DFT results

1. rhombohedral ZnSiO3 (R32, no. 155), uniaxial strain ε = +4.5% along [11-20]: HSE06@PBE calculated minimum vertical band gap 5.450 eV
2. orthorhombic TiGeO4 (Cmmm, no. 65), (001) biaxial strain, ε_∥ = +1.6%, ε_⊥ = 0: GLLB-SC calculated minimum vertical band gap 3.025 eV
3. Ag2O3 (Fdd2): WC calculated minimum vertical band gap 0.604 eV
4. monoclinic ordered Hf0.5Zr0.5O2 (Pc, no. 7), -1.6% isotropic strain within the (001) plane: HSE06@PBE calculated minimum vertical band gap 6.219 eV
5. trigonal GaAl2PAs2 (P3m1, no. 156): GW (G0W0 from PBE) calculated minimum vertical band gap 1.859 eV
6. tetragonal HfGeSi2O8 (I-4m2, no. 119): HSE calculated minimum vertical band gap 3.247 eV
7. SnSi5Ge6 (Cm), -1.2% uniaxial strain along [100]: GGA-PBE calculated minimum vertical band gap 0.254 eV
8. Pb2ZrTiO6 (P4/mmm): HSE calculated minimum vertical band gap 3.319 eV
9. cubic NaCsGeF6 (F-43m, no. 216): HSE06@PBE calculated minimum vertical band gap 8.210 eV
10. K2TaNbO6 (Amm2), +0.75% biaxial strain in the (001) plane: GGA-PBE calculated minimum vertical band gap 1.888 eV
11. trigonal Te: rev-vdW-DF2 (remark: doubtful: the gap is so narrow that the bands may be crossed or inverted) calculated minimum vertical band gap 0.095 eV [experimental value: band gap 0.33 eV]
12. orthorhombic Hf3GeO8 (Pmm2, no. 25), external pressure of 12 GPa: GGA-PBEsol calculated minimum vertical band gap 2.400 eV
13. monoclinic ordered In0.5Ga0.25Al0.25P0.5As0.5 (Pm, no. 6): HSE06@PBE calculated minimum vertical band gap 1.127 eV
14. tetragonal ZrSi5N8 (I-4, no. 82), -1.5% isotropic strain within the (001) plane: DFT-LDA calculated minimum vertical band gap 3.318 eV
15. orthorhombic K2PbWF12 (Cmmm, no. 65): DFT-LDA calculated minimum vertical band gap 2.368 eV
16. In2GeSiO7 (Cm): HSE06@PBE calculated minimum vertical band gap 4.296 eV